C11b Cr2Al (I4/mmm) was studied in r2SCAN, where its average volume per atom equals 12.4 Å³ per atom. Within r2SCAN+D3(BJ)-ATM, BaMgNa2V2O8 (P-3) is found to have a theoretical energy band gap of 4.35 eV. Within r2SCAN, BeZn3Te4 (R3m) (+2.25% [1-100]/[0001] shear strain) is found to have a mean distance to the closest neighbouring atom of 2.565 Å, a shortest center-to-vertex distance in the Te coordination polyhedron of 2.446 Å and a largest Te–ligand distance in the first coordination shell of 2.644 Å. AlB2N3 (P63mc) was studied in r2SCAN, where its lowest q = 0 optical phonon frequency ν_opt (minus sign if imaginary) equals 130.0 cm^-1, its lattice thermal conductivity at room temperature, averaged over x, y and z equals 86.80 W m-1 K-1, its κL (⊥ c, 300 K) equals 100.4 W m-1 K-1, its phonon thermal conductivity along the c-axis at room temperature equals 59.54 W m-1 K-1 and its average lattice thermal conductivity of the isotopically pure crystal at room temperature equals 91.57 W m-1 K-1. LaMoN2 (P4/mmm) was studied in PET-OMat-S (machine-learned potential), where its shear modulus (VRH average) equals 114.4 GPa, its Hill Young's modulus EH equals 282.3 GPa, its elastic constant C11 equals 480.0 GPa, its elastic constant C12 equals 146.7 GPa, its elastic constant C13 equals 80.68 GPa and its elastic constant C33 equals 194.0 GPa. CsIO3 (R3m) was studied in HSE06, where its theoretical energy band gap equals 4.55 eV. Experiment gives it a band gap of 4.2 eV (powder). PtAgCuAl (P42/mmc) was studied in optPBE-vdW, where its density of states N(E) averaged over approximately EF ± 0.2 eV equals 0.411 states/eV per atom. Hg2Cd3S5 (R3m) was studied in PBEsol (remark: without LO-TO splitting), where its ω_max(Γ) equals 290 cm^-1.